First-principles data

Calculations on Cs₃RbNi₂O₄ (No. 38) with GGA-PBEsol yield a net magnetization of 0.4 μB per atom.

With PET-OMat-S (machine-learned potential), we obtain for KCd₂GaSe₄ (No. 82) (remark: without LO-TO splitting) a highest optical phonon frequency at Γ of 212 cm^-1.

Calculations on layered LiMoO₂ (No. 166) (at p = 4 GPa) with HSE06 hybrid DFT yield a lowest zone-center optical phonon frequency (negative if imaginary) of 277.8 cm^-1.

With r2SCAN meta-GGA, we obtain for ScCo₂Ag (No. 123) (remark: without LO-TO splitting) a highest optical phonon frequency at Γ of 273 cm^-1.

With GGA-PBEsol, we obtain for NbZr₄Zn₃ (No. 123) an E_f of -0.2 eV atom⁻¹.

With PET-MAD-S 1.6 (machine-learned potential), we obtain for Ti₅W₄ (No. 164) (remark: without LO-TO splitting) a highest optical phonon frequency at Γ of 252 cm^-1.

Calculations on TiAg₃ (No. 194) (+2% equibiaxial strain in (0001), other strain components zero) with HSE03 yield a density of electronic states g(E) within roughly 0.2 eV on either side of the Fermi level of 0.488 states/eV per atom, a spin polarization around the Fermi energy of 20.11 % and a maximum spin magnetic moment on a single atom of 1.579 μB.

With HLE17, we obtain for FrCs₂I₃F₆ (No. 12) a calculated band gap of 3.3 eV.

Calculations on Y₆Ge₃Se₂S (No. 12) (under biaxial strain of +1.5% in the (001) plane) with GGA-PBEsol yield a mean atomic volume of 24 Å3/atom.

Calculations on Li₄BaSr₃P₄ (No. 12) with GGA-PBEsol (remark: doubtful: differences from other cells or methods may come from unequal k-meshes, smearings or other settings) yield a mean linear thermal expansivity at 300 K of 13.30 ×10⁻⁶ K⁻¹ and a Grüneisen parameter at 300 K of 1.097.

Calculations on InGaZnO4 (R3m) with evGW0@PBEsol yield a calculated lowest direct bandgap of 3.256 eV. Experimentally, InGaZnO4 (R-3m) has a band gap of 3.27 eV (powder, optical gap).

Calculations on Mg₃Sc₂Os (No. 123) with HSE06 hybrid DFT yield a mean atomic volume of 21 Å3/atom.

Calculations on arsenic pentaselenide (No. 43) with optB88-vdW (remark: doubtful) yield an electron effective mass m* of 1.22 m₀.

Calculations on Hf₂Ti₂O (No. 123) (under uniaxial strain of +2% in the [110] direction) with GGA-PBEsol yield a calculated band gap of 0.0 eV.

Calculations on MgHgO2 (P63/mmc) with HSE06 hybrid DFT yield a calculated band gap of 3.2 eV.

With GGA-PBEsol, we obtain for VNb₅N₃ (No. 8) an E_f of -1.0 eV atom⁻¹.

With GGA-PBEsol, we obtain for GaAl₃N₃P (No. 38) a mean atomic volume of 13 Å3/atom.

With PET-MAD-S 1.6 (machine-learned potential), we obtain for silver aluminium selenide (No. 115) an E_f of -0.7 eV atom⁻¹.

With HISS+SOC, we obtain for TiNiSi (No. 129) a density of electronic states g(E) within roughly 0.2 eV on either side of the Fermi level of 0.283 states/eV per atom.

With evGW0@r²SCAN, we obtain for RbMgAsBr3Cl3 (P1) a calculated band gap of 5.5 eV.

Calculations on D022 TaPt₃ with DFT-LDA yield an E_f of -0.7 eV atom⁻¹.

With r²SCAN+D3(BJ), we obtain for CIN (No. 160) (at p = 2 GPa) a lowest zone-center optical phonon frequency (negative if imaginary) of 162.3 cm^-1.

With GGA-PBEsol, we obtain for YZn₄Ag (No. 216) (remark: doubtful: the cell is unstable against strain in DFT) a C11 of 49.91 GPa, a C12 of 107.5 GPa and a C44 of 31.86 GPa.

With SCAN, we obtain for Ta2AlC MAX phase (P63/mmc) a density of electronic states g(E) within roughly 0.2 eV on either side of the Fermi level of 0.311 states/eV per atom.

Calculations on Ga₂Ge₂O₇ (No. 12) with SevenNet-0 (machine-learned potential) yield an incompressibility of 152 GPa.

Calculations on CrB-type YGe (Cmcm) with SevenNet-l3i5 (machine-learned potential) yield a lowest zone-center optical phonon frequency (negative if imaginary) of 63.87 cm^-1.

With r²SCAN+SOC, we obtain for TiMoInC (No. 187) a mean atomic volume of 15 Å3/atom.

With RPA@r²SCAN, we obtain for Hf₂Ti₄CN₃ (No. 5) a mixing energy relative to HfTi₂N₂ and HfTi₂C₂ in the Immm structure of -19.18 meV per atom.

Calculations on KCaSb (No. 129) with TASK yield an electron effective mass m* of 0.85 m₀.

Calculations on TaNbN (No. 129) with MACE-MPA-0 (machine-learned potential) yield a mean atomic volume of 13 Å3/atom.

Calculations on cotunnite-type SrH2 (Pnma) with r2SCAN meta-GGA yield a Debye temperature from elastic constants of 379.1 K.

Calculations on RuGe₂Al₆ (No. 189) with optB86b-vdW yield a mean atomic volume of 17 Å3/atom.